First-principles data

1. beta-Si3N4, (0001) biaxial strain, ε = +3.6%: PBE+D3(BJ) ε_∞ (isotropic average) 4.370 [expt.: unstrained Si3N4 (P63/m): electronic permittivity = 4]
2. MoFeB2 (#26), (100) biaxial strain, ε = -1%: DFT (PBEsol) net magnetic moment μ 0.37 Bohr magnetons per atom
3. defect stannite ZnIn2Se4 (#121): r2SCAN meta-GGA volume 27.6 Å3/atom [expt.: ZnIn2Se4 (I-4): volume = 26.60 Å³/atom (diffraction)]
4. W2SSe2Te (P3m1): r2SCAN+D3(BJ) volume 20.9 Å3/atom
5. 1T-HfS2 (P-3m1): DFT-LDA computed VBM–CBM gap 0.59 eV [expt.: band gap = 1.9 eV]
6. Ge2SSe (#11), (001) biaxial strain, ε = +3.6%: rev-vdW-DF2 (remark: doubtful) m_h* (harmonic average over directions) 0.585 mₑ
7. NaLaAl2Ge2 (Pmm2): r2SCAN meta-GGA density of states within about 0.2 eV of the Fermi energy 0.342 states/eV per atom
8. zinc-blende AgBr: DFT (PBEsol) bulk elastic modulus 37 GPa [expt.: AgBr (Fm-3m): bulk modulus = 37.77 GPa (isothermal)]
9. HfTaC2 (#166): DFT (PBEsol) density of states within about 0.2 eV of the Fermi energy 0.278 states/eV per atom, ⟨v_F⟩ 7.467 10⁵ m/s
10. LaLuO3 (#156), (0001) biaxial strain, ε = -2%: DFT (PBEsol) ε_zz (z normal to the (0001) plane) 2.324 %
11. HfZrCl6 (#149), 4.5 GPa: PBE+D3(BJ) volume strain ε_V -11.68 %
12. ZrTi3N4 (#221): DFT (PBEsol) Debye characteristic temperature from elastic data 849.0 K
13. MgZn4S5 (#160), (0001) biaxial strain, ε = +0.5%: PBE+D3(BJ) computed minimum direct band gap 2.092 eV
14. Ca2ZrSnO6 (#160), same cell size and shape as Pb2ZrSnO6: DFT (PBE) computed minimum direct band gap 3.346 eV
15. Ti2Te3 (#163), +1.6% axial strain in the [0001] direction: DFT (PBEsol) volume 23.9 Å3/atom
16. T-YNbO4, 5 GPa: r2SCAN meta-GGA volume 12.0 Å3/atom [expt.: YNbO4 (C2/c) at ambient pressure: volume = 12.36 Å³/atom (diffraction)]
17. InTe (#194): PBE+D3(BJ) density 5.710 g/cm^3, average nearest-neighbor distance 2.822 angstrom, lattice parameter a 4.306 angstrom, c 17.56 angstrom, mean Te-site bond distance (CN = 3) 2.858 angstrom [expt.: InTe (tetragonal, I4/mcm): density = 6.29 g/cm³]
18. Bi3AsSe6, sheet, +1.2% uniaxial strain along a shortest lattice vector: PBE0@PBE computed VBM–CBM gap 1.72 eV
19. HgZnTe2 (#160), under biaxial strain of +3% in the (0001) plane, other dimensions fixed: PET-OMAD-S (machine-learned potential) (remark: without LO-TO splitting) maximum zone-center phonon frequency (no LO-TO splitting) 164 cm^-1
20. WTiO4 (#65), (100) biaxial strain, ε = -1%: DFT (PBEsol) lattice parameter a 6.647 angstrom, unit cell dimension b 6.782 angstrom, c 2.806 angstrom, density 7.763 g/cm^3, average nearest-neighbor distance 1.958 angstrom, min. O–1NN distance 1.951 angstrom
21. PbMgS2 (#187): vdW-DF-C09 (remark: doubtful) density of states within about 0.2 eV of the Fermi energy 0.211 states/eV per atom
22. BiSe (#14): DFT-LDA (remark: doubtful: it includes the strain energy of another functional's geometry) formation enthalpy -0.16 eV atom⁻¹ [expt.: BiSe (P-3m1): formation enthalpy = -44 kJ/mol (298.15 K, solution calorimetry)]
23. RuMoN2 (P-3m1): DFT (PBE) formation enthalpy 0.12 eV atom⁻¹
24. LiMn2O3 (#15), under biaxial strain of +3% in the (100) plane, other dimensions fixed: DFT (PBEsol) (remark: not the ground state) net magnetic moment μ 1.39 Bohr magnetons per atom